crystal & space group & case & functional & remark & result & measured \\
\hline
CrB & Pnma & - & DFT (r2SCAN) & - & shear modulus G 190 GPa; Young modulus 435 GPa & - \\
KTaTeO6 & Imma & (301) surface & DFT (r2SCAN) & may be polar & specific surface energy 1.2 J/m2 & - \\
Zn11SnTe8Se4 & P1 & - & r2SCAN+rVV10 & - & E_hull (compound itself excluded from the hull) 67 meV per atom; cohesion energy 2.74 eV atom⁻¹ & - \\
orthorhombic CuTi19N20 & Imma, #74 & neutral N monovacancy (VN) & DFT (r2SCAN) & - & ΔM_tot per vacancy 0.00 μ_B & - \\
V5Te4 & C2/m & (20-1) surface, slab: large & DFT (r2SCAN) & - & adsorption energy E_ads of H at the r2SCAN level 0.60 eV & - \\
cubic Be3InBP4 & P-43m, #215 & - & DFT (r2SCAN) & - & density 3.16 g/cm3; E_hull (compound itself excluded from the hull) 361 meV per atom; cohesion energy 3.74 eV atom⁻¹; Fermi-level density of states 0.20 per eV per atom & - \\
hexagonal Mg2IrGa & P63/mmc, #194 & - & DFT (r2SCAN) & - & E_f -0.5 eV atom⁻¹ & - \\
Co4Sc3Cr2V3O16 & P1 & - & DFT (r2SCAN) & - & largest atom-resolved magnetic moment 2.50 μ_B; magnetisation μ0M 0.00 T; energy of the lowest non-ferromagnetic order relative to the ferromagnetic state -62 meV per magnetic atom & - \\
orthorhombic Pd2GaSn3(101) & Pcca, #54 & - & DFT (r2SCAN) & - & vacuum work function 4.3 eV & - \\
cubic Pt3Al & - & - & DFT (r2SCAN) & - & shear modulus G 101 GPa; Young modulus 266 GPa & - \\
orthorhombic Na4Zn3Se5 & Pnma, #62 & - & hybrid DFT (HSE06) & - & calculated smallest direct band-gap energy Eg,dir 2.42 eV & - \\
Ba8Zr3Ta4O24 & I4/mmm & - & DFT (r2SCAN) & - & E_f -3.4 eV atom⁻¹ & - \\
tetragonal Bi2Ti5O4 & I4/mmm, #139 & - & DFT (r2SCAN) & - & E_f -2.0 eV atom⁻¹ & - \\
tetragonal Pt5SnBi & I4/mmm, #139 & - & DFT (r2SCAN) & - & K0 183 GPa & - \\
trigonal Mg7Al2W4Mo4N18H2 & P-3m1, #164 & - & r2SCAN+rVV10 & - & E_f -1.1 eV atom⁻¹ & - \\
monoclinic Mn2Cr(BO3)3 & C2/c, #15 & - & hybrid DFT (HSE06) & the magnetic order is undecided & magnetic moment per atom 0.0 μB/atom & - \\
MgCo3Al8O16 & P-4m2 & - & r2SCAN+U & - & E_f -3.0 eV atom⁻¹ & - \\
rhombohedral yttrium(III) sulfide (Y2S3) & R-3m, #166 & - & r2SCAN+D4 & - & volume per atom 26 A^3/atom & Y2S3 (P21/m): volume = 23.57 Å³/atom (293 K, diffraction) \\
orthorhombic Ba3NTe(110) & Cmcm, #63 & - & DFT (r2SCAN) & - & specific surface energy 0.3 J/m2 & - \\
LiMg2InS4 & P4/mmm & - & DFT (r2SCAN) & - & E_f -1.3 eV atom⁻¹ & - \\
cubic LiTaIrIn & F-43m, #216 & - & the study of doping limits (r2SCAN, against HSE06's band edges) & - & p-type Fermi level limit above Ev 0.03 eV; n-type doping limit below the conduction band minimum 1.08 eV & - \\
cubic zinc telluride & - & - & DFT (r2SCAN) & - & magnetic moment per atom 0.0 μB/atom & - \\
hexagonal magnesium oxide (MgO) & P-6m2, #187 & - & DFT (r2SCAN) & - & K0 164 GPa & MgO (periclase, Fm-3m): bulk modulus = 163 GPa \\
orthorhombic Sr2Bi2O5 & Pnma, #62 & - & r2SCAN+rVV10 & - & density 6.70 g/cm3; E_hull (compound itself excluded from the hull) -19 meV per atom; cohesion energy 4.76 eV atom⁻¹ & Sr2Bi2O5 (phase not stated): density = 6.628 g/cm³ (from XRD lattice parameters) \\